Simulation summary

PET-MAD-S 1.6 (machine-learned potential) predicts that Cd3Mg5S8 (space group P3m1) has an atomic volume of 23.7 Å^3/atom. MACE-MPA-0 (machine-learned potential) predicts that Al2Sc3N5 (space group C2/m) has a lowest zone-center optical phonon frequency (negative if imaginary) of 115.5 cm⁻¹. When TlF (Pma2) is measured, the volume is 21.63 Å³/atom (diffraction). MACE-MPA-0 (machine-learned potential) predicts that thallous fluoride (space group Fm-3m) has an atomic volume of 22.9 Å^3/atom. PBEsol gives B20 CoSi (space group P213) (-2% biaxial strain in the (001) plane) a lowest zone-center optical phonon frequency (negative if imaginary) of 206.9 cm⁻¹. PBE predicts that Lu2ZnS4 (space group Fd-3m) (fixed Lu2CdS4 cell) has a bulk modulus B0 of 49 GPa. CHGNet 0.3.0 (machine-learned potential) gives Ni3O4 spinel (shear strain of +3.6% between the [001] and [110] directions) a total energy per atom referenced to zero strain of 0.317 meV/atom and a shearing stress of 1.149 GPa. AM05 predicts that dinickel germanide (space group P63/mmc) (fixed Pt2Ge cell) has a maximum site-projected spin moment of 0.000 μ_B. In the lab, MnCoSi (Pnma) shows an ordered moment of 3 μB (TiNiSi type, for Mn, approximate). PBEsol gives orthorhombic MnCoSi (space group Pnma) a near-Fermi-level density of states (DOS, window half-width ≈ 0.4 eV) of 0.702 states/eV per atom, a spin polarization near the Fermi level of -21.01 % and a maximum site-projected spin moment of 2.754 μ_B. PBEsol predicts that ordered Sn0.375Si0.125Ge0.5 (space group Amm2) (uniaxially strained by +1.6% along [001], zero transverse strain) has a theoretical energy gap of 0.00 eV. WC gives BaPbZr2O6 (space group P4/mmm) a formation energy from the elements of -3.13 eV atom⁻¹. PBEsol gives LiAg3O2 (space group Ibam) ((001) in-plane biaxial strain of +0.75%) a theoretical energy gap of 0.79 eV. HSE06@PBE predicts that BaCaHf2O6 (space group I-42m) (at 1.5 GPa) has a theoretical energy gap of 5.96 eV. Measurements on BN (hexagonal (layered), P63/mmc) find a smallest direct gap of 6.42 eV (film, 300 K, photocurrent excitation spectroscopy). TPSS gives h-boron nitride ((0001) in-plane biaxial strain of +3%) a theoretical minimum direct band gap of 3.458 eV. PBEsol gives ordered HfSi0.5Ge0.5O4 (space group Pmmm) an electron effective mass m* of 0.34 mₑ. LDA gives dicobalt silicide (space group Fm-3m) a near-Fermi-level density of states (DOS, window half-width ≈ 0.2 eV) of 1.394 states/eV per atom, a ⟨vF⟩ of 3.070 10⁵ m/s, a spin polarization near the Fermi level of -17.45 % and a maximum site-projected spin moment of 0.126 μ_B. r2SCAN gives CaAl2SnO6 (space group R32) (at a pressure of 15 GPa) an electron effective mass m* of 0.38 mₑ.